Tl3TaSe4 (P-43m) / HSEsol / magnetization M 0.00 μB per atom
NOI (C2/m) / HSE06 / theoretical minimum direct energy gap 1.75 eV
SnS2 (Fd-3m) / r2SCAN / theoretical minimum direct energy gap 1.61 eV; vs experimental value: SnS2 (CdI2 type, P-3m1): smallest direct gap 2.88 eV (single crystal, forbidden direct transitions, optical absorption)
Y2MnRuO6 (P21/c) / r2SCAN / maximum on-site magnetic moment 2.82 μB / spontaneous magnetization 0.31 T / magnetic energy difference ΔE = E_other − E_FM (lowest-energy other order) 23.2 meV per magnetic atom
CaThMo2O6 (Pmn21) / r2SCAN / ΔH_f -2.76 eV/atom
Cd3Hg2Rh8Sn3 (Pm-3m) / r2SCAN / magnetization M 0.00 μB per atom
FeSiTc2 (Fm-3m) / PBE / ΔH_f -0.28 eV/atom
half-Heusler BiLiMg / HSEsol / ΔH_f -0.54 eV/atom
orthorhombic Nb2Ni4O9 (Pbcn) / r²SCAN+U / volume 10.6 Å3/atom; vs experimental value: volume 10.57 Å³/atom (diffraction)
AuF6FeRb2 (C2/m) / r²SCAN+U / maximum on-site magnetic moment 4.03 μB / spontaneous magnetization 0.00 T / magnetic energy difference ΔE = E_other − E_FM (lowest-energy other order) -4.6 meV per magnetic atom
SrMn5O6 (P31m) / r²SCAN+U / density ρ 4.42 g/cm^3 / energy above the lowest-energy combination of other phases 31 meV atom⁻¹
pyrochlore F6Hg2Ni2O / r²SCAN+U / maximum altermagnetic spin splitting 0.26 eV / mean altermagnetic band splitting 0.041 eV / energy of the lowest non-altermagnetic order relative to the lowest altermagnetic order 0.2 meV per magnetic atom